With DFT (r2SCAN), we obtain for C$_{12}$Hf$_{48}$O$_{12}$S (P1) (spin-paired calculation) a volume of 15.7 Å³ per atom.
With DFT (r2SCAN), we obtain for TbMn4Si2 (Cmmm) a formation energy per atom of -0.44 eV atom⁻¹.
With r²SCAN+U with independent particles and HSE06's gap, at 589 nm, we obtain for olivine-type CaGeMnO$_4$ (gap: HSE06, wavelength: 589, thickness: 500) a refractive index at 589 nm (for photon energies below the direct gap) of 1.80 and a birefringence Δn at 589 nm for a photon energy below the direct gap of 0.063.
With DFT (r2SCAN), we obtain for a dilute Bi solute in NiPdSi2 (Pmc21) an enthalpy of solution of Bi of 2.16 eV, a bismuth solution energy E$_{sol}$ at saturation of 2.16 eV and a Bi solute misfit volume ΔV of 14.2 Å³.
Calculations on CaCd3Se4 (P-43m) with hybrid DFT (HSE06) yield a theoretical minimum direct band gap of 2.13 eV and a theoretical electronic band gap E$_g$ with SOC included of 2.00 eV.
With DFT (r2SCAN), we obtain for ScPt2Cu (P4/mmm) a magnetic moment per atom of 0.00 μ_B/atom.
Calculations on Ho3TlN(110) (Pm-3m) with DFT (r2SCAN) yield a work function of 2.83 eV.
With a search for surface states (r²SCAN), we obtain for wurtz-stannite AgCd$_2$GaS$_4$ (remark: may differ on a face or cut of like energy) a theoretical band gap narrowing due to unoccupied surface states of 0.00 eV, a theoretical intrusion of filled surface bands into the bulk gap of 0.06 eV and a theoretical total extent of surface states into the band gap of 0.06 eV.
Calculations on Bi$_{16}$Ni$_7$O$_{48}$V (C2/m) with r²SCAN+U yield a bulk modulus B of 153 GPa.
With RPA, on RPBE's structures, we obtain for gamma-CuTi(001) (sites: 1) a RPA adsorption energy of H of -0.47 eV, a RPA adsorption energy of S of -2.48 eV and a RPA adsorption energy of H relative to that of S of 2.01 eV.
Calculations on O$_{16}$OsZn$_{15}$ (P1) with DFT (r2SCAN) yield a volume of 12.0 Å³ per atom.
With r²SCAN+rVV10, we obtain for delafossite CuO$_2$Y (R$\bar{3}$m) a theoretical density of 5.05 g/cc, an energy relative to competing phases of 39 meV/atom and a cohesive energy E$_c$ of 6.16 eV atom⁻¹.
Calculations on Bi$_7$Sb$_{24}$Se$_{48}$Tc (P1) with r²SCAN+rVV10 yield a magnetic moment per atom of 0.00 μ_B/atom.
Calculations on GeHf$_3$ (P4$_2$/n) with DFT (r2SCAN) yield an elongation of the Wulff shape of 1.02, a flatness of the equilibrium crystal shape of 1, a Wulff area fraction of the main facet family of 18.7 %, an average surface energy γ$_{avg}$ of the Wulff particle of 2.00 J/m2, a formation energy of a 5 nm nanoparticle of -0.207 eV atom⁻¹ and an ECS sphericity of 0.97.
With r²SCAN+U, we obtain for Ba$_{16}$LaMo$_8$O$_{48}$Sc$_7$ (I4/mmm) a formation energy per atom of -3.09 eV atom⁻¹.
With DFT (r2SCAN), we obtain for gamma-NOTa a volume of 13.5 Å³ per atom. In the lab, it shows a volume of 13.51 Å³/atom (diffraction).
Calculations on Mg8Cd16Zn7MnSe32 (I-4) with r²SCAN+rVV10 yield a volume of 26.3 Å³ per atom.
With DFT (r2SCAN), we obtain for Ag$_2$BaGeS$_4$ (I222) (spin-paired calculation) a volume of 23.9 Å³ per atom. In experiments on Ag2BaGeS4 (I-42m), the volume is 23.36 Å³/atom (diffraction).
Calculations on AlB2-type B$_2$W with DFT (r2SCAN) yield a volume of 8.8 Å³ per atom. Experimentally, it has a volume of 8.03 Å³/atom (diffraction).
Calculations on Na4TeO5 (P-1) with r²SCANh yield a volume of 12.0 Å³ per atom. Experimentally, it has a volume of 11.88 Å³/atom (diffraction).
Calculations on a V$_{Co}$[0] center in Co$_4$FeGa (C2/m) (Co-rich regime) with DFT (r2SCAN) yield an E$_f$ of 1.37 eV.
With r²SCAN+rVV10, we obtain for CaMgO2 (Pmmn) a formation energy per atom of -3.06 eV atom⁻¹.
With DD-r²SCANH with spin-orbit coupling, we obtain for Ag2CdSiTe3Se (Cm) a smallest vertical gap relative to the band gap E$_g$, both from DD-r2SCANH of 0.00 eV.
Calculations on O$_7$WY$_3$ (C222$_1$) with DFT (r2SCAN) yield a formation energy per atom of -3.40 eV atom⁻¹.